Compound & Symmetry & Method & Remark & Calculated band gap E_g [eV] & expt. \\
\hline
InRhHo & P-62m, No. 189 & r2SCAN & 4f levels left out & 0.0 & - \\
ilmenite-type MgSnO3 & R-3 & QSGW & - & 6.7 & MgSnO3 (phase not stated): optical gap 3.38 eV (film, direct allowed, spray-deposited from 1:1 Mg:Sn solution, annealed at 500 C, Tauc plot) \\
Ti12HgSr7O32 & Cm, No. 8 & HSE06 & - & 4.2 & - \\
CdAg3F6 & P2_1/c, No. 14 & HSE06 & - & 1.5 & - \\
Ni5RbAs3 & Cmcm, No. 63 & r2SCAN & - & 0.0 & - \\
ZrK2Ge2O7 & C2/c, No. 15 & HSE06 & - & 5.9 & - \\
Cd3Te2S & Imm2, No. 44 & DD-r2SCANH with spin-orbit coupling & - & 1.6 & - \\
ScBi3O6 & R-3, No. 148 & r2SCAN & - & 2.4 & - \\
Ca7SiN6 & Pbcn, No. 60 & r2SCAN & - & 2.4 & - \\
luzonite-type GaIn3As4 & P-43m, No. 215 & r2SCANh & - & 0.7 & In0.75Ga0.25As (alloy, F-43m): band gap 0.57 eV (12 K, band-to-band photoluminescence peak) \\
Ba5Si2N6 & P212121 & G0W0 with spin-orbit coupling & - & 2.6 & - \\
Ni7GeC32O32 & R3, No. 146 & HSE06 & - & 2.2 & - \\
Co6MnTi5 & Immm, No. 71 & r2SCAN & - & 0.0 & - \\
strontianite (strontium carbonate) & - & r2SCAN+rVV10 & - & 5.1 & - \\
Sc4Se5S & C2/m & HSE06 & - & 0.4 & - \\
CaZnSi3O8 & P-1 & DD-r2SCANH with spin-orbit coupling & - & 8.4 & - \\
MgMnTiP3O12 & Cc, No. 9 & r2SCAN+U & - & 1.2 & - \\
Sc2In2N & R-3m & r2SCAN & - & 0.0 & - \\
MnBO3 & C2/c, No. 15 & HSE06 & - & 2.7 & - \\
HgTe & P3221 & HSE06 & - & 1.0 & HgTe (phase not stated): band gap 0.0 eV (zero-gap material) \\
Y2SiP & Cmcm, No. 63 & HSE06 & - & 0.0 & - \\
Ga4InSb5 & R3m, No. 160 & HSE06 & - & 0.4 & - \\
LaN2 & C2/c, No. 15 & HSE06 & - & 0.0 & - \\
BiAlCdTe & Pmn2_1, No. 31 & evGW0 & - & 0.8 & - \\
Y2Mo4O15 & P21/c & HSE06 & - & 5.0 & band gap 3.5 eV (monoclinic, powder, UV-vis diffuse reflectance) \\
CuY16Si31 & Fmm2, No. 42 & r2SCAN & - & 0.0 & - \\
CsK2ScP2O8 & P-3m1, No. 164 & HSE06 & - & 6.2 & - \\
Ca5Ge3O11 & P-1 & HSE06 & - & 5.2 & - \\
AgAlS2 (silver aluminum sulfide) & P3m1, No. 156 & HSEsol & - & 2.8 & AgAlS2 (chalcopyrite, I-42d): band gap 3.13 eV \\
Zn2MgS3 & Imm2, No. 44 & HSE06 & - & 3.6 & - \\
AuSn7Ge16O48 & C2 & HSE06 & - & 2.1 & - \\
KCuZrS3 & Cmcm & HSE06 & - & 1.5 & optical gap 1.4 eV (at an unstated temperature, by diffuse reflectance, on a powder) \\